DFT results

We ran PBEsol on HSE06 bands+SOC on ScInGaN3 (space group P3m1) and found that its hole mobility at 300 K (in the basal plane) is 63.50 cm²/(V s), its hole mobility at 300 K (along c) is 95.19 cm²/(V s), its hole mobility at 300 K (along the stress) is 95.19 cm²/(V s) and its hole mobility at 300 K (across the stress, on average) is 63.50 cm²/(V s). When K2RbBiF6 (space group R3) is calculated with r²SCAN, the energy of formation is -2.8 eV/atom. Measurements on FeSe2 (Pnnm) find a = 4.789, b = 5.777, c = 3.579 Å (148 K, diffraction, on the paper's own axes) and a density of 7.134 g/cm³ (ferroselite, 298 K, X-ray cell volume). We ran r²SCAN on marcasite-type iron diselenide and found that its lattice constant a is 4.782 Å, its lattice constant b is 5.759 Å, its lattice constant c is 3.583 Å, its density is 7.197 g/cm³, its mean distance to the nearest neighbour is 2.361 Å and its shortest distance from Se to its first shell of neighbours is 2.361 Å. We ran BEEF-vdW on Li4Cu (space group I4/mmm) and found that its density of states within about 0.2 eV of the Fermi level is 0.420 states/eV per atom. When YB (space group Cmcm) is calculated with PBEsol, the phonon-limited resistivity at 300 K is 21 μΩ cm. We ran r2SCAN+D3(BJ) on ordered GaSn0.75Ge0.25Se (space group Cm) (remark: doubtful: it includes the strain energy of another functional's geometry) and found that its energy of formation is -0.3 eV/atom. We ran r2SCAN+D3(BJ)-ATM on Zn3Al3Sb2AsSe3 (space group Cm) and found that its energy of formation is -0.6 eV/atom. When Au3NbS3Te (space group R3m) is calculated with WC, the hole mass (harmonic mean over directions) is 0.468 m_e.